| Crystal | Space group | System | measured | Theory | Remark | Result |
|---|---|---|---|---|---|---|
| BaSrLi | I4mm | - | - | DFT-PBEsol | - | bulk elastic modulus 11 GPa |
| YHfPt₄Al₂ | P6̄m2 | - | - | PET-OMat-S (machine-learned potential) | - | elastic stiffness c44 48.45 GPa; polycrystalline Poisson's ratio ν (Hill average) 0.337; speed of sound (longitudinal, polycrystalline) 4.141 km s⁻¹; polycrystalline transverse sound velocity 2.053 km s⁻¹; Debye temperature from elastic constants 261.3 K |
| CsLiMgS₂ | I4̄m2 | - | - | LAK | - | heat of formation -1.6 eV atom⁻¹ |
| RuCuAl | P4/nmm | - | - | LAK | doubtful: it includes the strain energy of another functional's geometry | heat of formation -0.3 eV atom⁻¹ |
| SrLaAgIn | F4̄3m | - | - | MACE-MPA-0 (machine-learned potential) | - | lowest zone-center optical phonon frequency (negative if imaginary) 48.68 cm^-1 |
| HgBe2ZnS2Se2 | Cmm2 | - | - | DFT-HSE06 | - | ω_max(Γ) of the simulation cell 521.6 cm^-1; energy of mixing ΔE_mix (reference states: HgZn₃S₂Se₂ and HgBe₃S₂Se₂, both in space group Cmm2) 2.868 meV/atom |
| Cr₄Zn | I4/m | - | - | MACE-MPA-0 (machine-learned potential) | without LO-TO splitting | highest-frequency Γ mode without LO–TO splitting 198 cm^-1 |
| Ti₃AlB | Pm3̄m | - | - | DFT (LDA) | - | heat of formation -0.4 eV atom⁻¹ |
| Na₃BiS₄ | I4̄3m | - | - | MGGAC | - | computed energy band gap 1.8 eV |
| AgGaSSe | R3m | - | - | r2SCAN+D3(BJ) | - | lowest zone-center optical phonon frequency (negative if imaginary) -28.58 cm^-1 |
| Cu3AsSe4 | I-42m | - | - | optB88-vdW | - | mean density of states in a window of roughly ±0.2 eV centred on EF 0.314 states/eV per atom |
| BaCu₄As₂ | Cmmm | - | - | DFT-PBEsol | without LO-TO splitting | highest-frequency Γ mode without LO–TO splitting 255 cm^-1 |
| RhNiCuAl₃ | Amm2 | - | - | SG4 | - | average volume per atom 13 Å³ per atom |
| CsRbHOBr | Cm | - | - | DFT-r2SCAN | doubtful: the cells may differ in a second way, such as a distortion that only some of them made, so their differences needn't come from the stated change | computed lowest direct bandgap 3.692 eV |
| rock-salt BaO | Fm-3m | at 4 GPa | BaO (Fm-3m) at ambient pressure: static permittivity = 34 (at 248 and 333 K, 600 MHz) | DFT-r2SCAN | - | static dielectric constant ε0 42 |
| low quartz (silicon dioxide) | - | -1% biaxial strain in the (0001) plane | unstrained SiO2 (P42/mnm): optical gap = 8.75 eV (single crystal, 290 K, optical absorption threshold) | SCAN+rVV10 | - | computed lowest direct bandgap 6.878 eV |